{"formula": "Hf2ZrBa3O9", "sg": "Cmmm, no. 65", "xc": "MACE-MPA-0+D3(BJ) (machine-learned potential)", "B0 [GPa]": 162}
{"formula": "Al3Cu", "sg": "Pm-3m, no. 221", "xc": "PET-OMAD-S (machine-learned potential)", "B0 [GPa]": 85}
{"formula": "WC-type MoN", "sg": "P-6m2", "xc": "SevenNet-0 (machine-learned potential)", "B0 [GPa]": 329, "experiment": "MoN (P63mc): bulk modulus 345 GPa (powder, synchrotron X-ray diffraction in a diamond anvil cell)"}
{"formula": "CuH4CoO4", "sg": "P-1", "xc": "rVV10", "B0 [GPa]": 54}
{"formula": "wurtzite ZnS", "sg": "P63mc", "xc": "MACE-MPA-0+D3(BJ) (machine-learned potential)", "B0 [GPa]": 78, "experiment": "bulk modulus 80 GPa (energy-dispersive x-ray diffraction in a diamond anvil cell)"}
{"formula": "AlYN2", "sg": "P4/mmm, no. 123", "xc": "PET-MAD-S 1.6+D3(BJ) (machine-learned potential)", "B0 [GPa]": 181}
{"formula": "ZrPb2SiO6", "sg": "Amm2, no. 38", "xc": "MACE-MPA-0 (machine-learned potential)", "B0 [GPa]": 81}
{"formula": "TaNiSi", "sg": "F-43m", "xc": "DFT-PBE", "B0 [GPa]": 187}
{"formula": "NiPtFeCr", "sg": "Pmm2, no. 25", "xc": "MACE-MPA-0 (machine-learned potential)", "B0 [GPa]": 169}
{"formula": "ZnCd2S3", "sg": "P3m1, no. 156", "xc": "Stillinger-Weber (force field)", "B0 [GPa]": 74}
{"formula": "YKS2", "sg": "R-3m, no. 166", "xc": "DFT-PBE", "B0 [GPa]": 43}
{"formula": "ilmenite-type SnMgO3", "xc": "PET-MAD-S 1.6 (machine-learned potential)", "B0 [GPa]": 159}